DFT results

crystal & space group & system & functional & remark & electron affinity [eV] & experiment \\
\hline
ZnGeCl$_6$ & - & neutral vacancy on the Zn sublattice in a sheet, 32 atoms per supercell & WC & - & 7.37 & - \\
beta-GaS & - & nanosheet, 2 monolayers & PBEsol+D3(BJ) & - & 3.94 & - \\
Al$_3$In$_2$GaTe$_2$Se$_4$ & - & nanosheet & DFT-LDA & doubtful & 4.07 & - \\
alpha-GeSe & Pnma & sheet, 3 layers & rev-vdW-DF2 & - & 3.85 & GeSe (Pnma): electron affinity = 4.27 eV (ionisation energy less the band gap) \\
pyrite FeSe$_2$(001) & - & film 5.7 angstroms in thickness & GGA-PBEsol & doubtful & 4.65 & - \\
In$_2$NCl & Pmn2$_1$, No. 31 & nanosheet, 2 monolayers & PBE+D3(BJ) & - & 4.76 & - \\
Pt$_2$Pd$_2$Se$_4$TeS$_3$ & - & nanosheet & PBE0@PBE & doubtful & 3.71 & - \\
epsilon-MoO$_3$ & - & nanosheet, 1L & vdW-DF-C09 & - & 6.42 & MoO3 (Pnma): electron affinity = 6.4 eV \\